{"compound": "WMoRuPt", "space_group": "Pmmm", "method": "r2SCAN meta-GGA", "formation energy [eV/atom]": -0.18}
{"compound": "tetragonal LaScSe₂", "space_group": "P4/mmm", "method": "PET-OMat-S (machine-learned potential)", "elastic constant C44 [GPa]": 7.13, "Poisson's ratio (Hill average)": 0.356}
{"compound": "tetragonal ClGdTe", "space_group": "P4/nmm", "method": "HSE03", "largest spin moment on one atom [μB]": 6.885}
{"compound": "Ca2Sb", "space_group": "P4/nmm", "method": "r2SCAN meta-GGA", "formation energy [eV/atom]": -0.95}
{"compound": "Ca6Mg2CuAg3", "space_group": "I4mm", "method": "r2SCAN meta-GGA", "volume [Å³/atom]": 26.6}
{"compound": "monoclinic ClI₂", "space_group": "C2", "method": "HSE06+D3(BJ)", "theoretical band gap [eV]": 2.32}
{"compound": "tetragonal AlI₄Li", "space_group": "I-4", "method": "r2SCAN meta-GGA", "density [g/cm³]": 3.624, "mean distance to the nearest neighbour [Å]": 2.596, "lattice constant a [Å]": 6.552, "lattice constant c [Å]": 11.56, "mean distance from the Li site to its 4 nearest neighbours [Å]": 2.791}
{"compound": "InTl2", "space_group": "I4/mmm", "method": "DFT (PBEsol)", "volume [Å³/atom]": 27.5}
{"compound": "tetragonal Al₂AsCuSe₂", "space_group": "I-4m2", "method": "evGW0@r2SCAN", "theoretical smallest direct gap [eV]": 1.592}
{"compound": "monoclinic AgCuGa₂O₄", "space_group": "P2/m", "method": "GW (G0W0 from r2SCAN)", "theoretical band gap [eV]": 1.94}
{"compound": "orthorhombic Al₃As₃In₂P₂", "space_group": "Imm2", "system": "at 6 gigapascals", "method": "r2SCAN meta-GGA", "lattice constant a [Å]": 3.981, "lattice constant b [Å]": 3.981, "lattice constant c [Å]": 28.18, "density [g/cm³]": 4.442, "mean distance to the nearest neighbour [Å]": 2.413, "shortest distance from P to its first shell of neighbours [Å]": 2.359}
{"compound": "tetragonal FHg", "space_group": "I4/mmm", "method": "rVV10", "lowest optical phonon at the zone centre (negative if imaginary) [cm⁻¹]": 43.03}
{"compound": "rhombohedral Hf₂IrMn₃", "space_group": "R-3m", "system": "(11-20)-plane biaxial strain: -2%", "method": "DFT (PBEsol)", "remark": "not the ground state; doubtful", "lowest optical phonon at the zone centre (negative if imaginary) [cm⁻¹]": 99.77}
{"compound": "orthorhombic Sb₂Se₃", "space_group": "Pnma", "system": "(010)-plane biaxial strain: -1%", "method": "GW (G0W0 from HSE06)", "theoretical smallest direct gap [eV]": 1.446, "observed": "unstrained Sb2Se3 (orthorhombic, Pnma): smallest direct gap 1.17 eV (298 K)"}
{"compound": "Pt2CuGa", "space_group": "I4/mmm", "method": "HSE06 hybrid DFT", "theoretical band gap [eV]": 0.00}
{"compound": "KBaSb", "space_group": "F-43m", "method": "r2SCAN+D4", "mean electronic relative permittivity": 5.529, "long-wavelength refractive index (mean over directions)": 2.351, "birefringence (extraordinary less ordinary index)": 0.000}
{"compound": "In2LuAlS6", "space_group": "R3", "method": "r2SCAN meta-GGA", "theoretical band gap [eV]": 2.04}
{"compound": "monoclinic Br₄HgPbTl₂", "space_group": "C2/m", "system": "(010)-plane biaxial strain: -1.5%", "method": "r2SCAN meta-GGA", "energy relative to the unstrained cell [meV/atom]": 1.171, "mean in-plane stress, positive in tension [GPa]": -0.369}
{"compound": "RuRh3Al4", "space_group": "Pmmm", "method": "HSE06 hybrid DFT", "lowest optical phonon at the zone centre (negative if imaginary) [cm⁻¹]": 124.9}
{"compound": "monoclinic Cd₂MgSe₃TeZn", "space_group": "Cm", "method": "r2SCAN meta-GGA", "remark": "doubtful", "mean electronic relative permittivity": 6.138, "long-wavelength refractive index (mean over directions)": 2.478}
{"compound": "rhombohedral Hg₄SSe₂Te", "space_group": "R3m", "method": "r2SCAN meta-GGA", "formation energy [eV/atom]": -0.21}
{"compound": "trigonal HgMgSe₃Zn", "space_group": "P3m1", "method": "PBEsol+D3(BJ)", "volume [Å³/atom]": 25.0}
{"compound": "MnZn3Te4", "space_group": "P-42m", "method": "HSE06 hybrid DFT", "formation energy [eV/atom]": -0.64}
{"compound": "tetragonal Al₃CuP₂Se₂", "space_group": "P-4m2", "method": "PET-OMat-S+D3(BJ) (machine-learned potential)", "volume [Å³/atom]": 20.7}
{"compound": "Heusler GeNi₂Zn", "method": "PBEsol+DMFT", "largest lasting moment of a d shell in the paramagnet [μB]": 0.049, "largest instantaneous moment of a d shell [μB]": 0.925, "mass enhancement of the quasiparticles": 1.210}
{"compound": "tetragonal CaF₄Zn", "space_group": "I4₁/a", "method": "r2SCAN meta-GGA", "formation energy [eV/atom]": -3.40}
{"compound": "monoclinic BiIS", "space_group": "P2₁/m", "method": "DFT-LDA", "theoretical smallest direct gap [eV]": 1.680, "observed": "BiIS (Pnma): smallest direct gap 1.63 eV (room-temperature photoluminescence peak)"}
{"compound": "tetragonal MoTa₄W", "space_group": "P4/mmm", "method": "HSE06 hybrid DFT", "volume [Å³/atom]": 17.2}
{"compound": "hexagonal AlCaCu₂", "space_group": "P6₃/mmc", "method": "PET-OMat-S (machine-learned potential)", "volume [Å³/atom]": 19.4}
{"compound": "orthorhombic Al₅Cu", "space_group": "Pmmm", "system": "in the AgAl₅ lattice", "method": "r2SCAN meta-GGA", "density of states within about 0.2 eV of the Fermi level [states/eV per atom]": 0.338, "Drude plasma energy (mean over directions) [eV]": 9.817, "resistivity times mean free path, ρλ (mean over directions) [10⁻¹⁶ Ω m²]": 6.714}
{"compound": "orthorhombic B₄Mo₃Ti", "space_group": "Pmm2", "method": "PET-OMAD-S (machine-learned potential)", "bulk modulus [GPa]": 263}
{"compound": "tetragonal AgCuGeHgSe₄", "space_group": "I-4", "system": "(100)-plane biaxial strain: -1%", "method": "r2SCAN meta-GGA", "remark": "without LO-TO splitting", "highest zone-center phonon frequency [cm-1]": 261}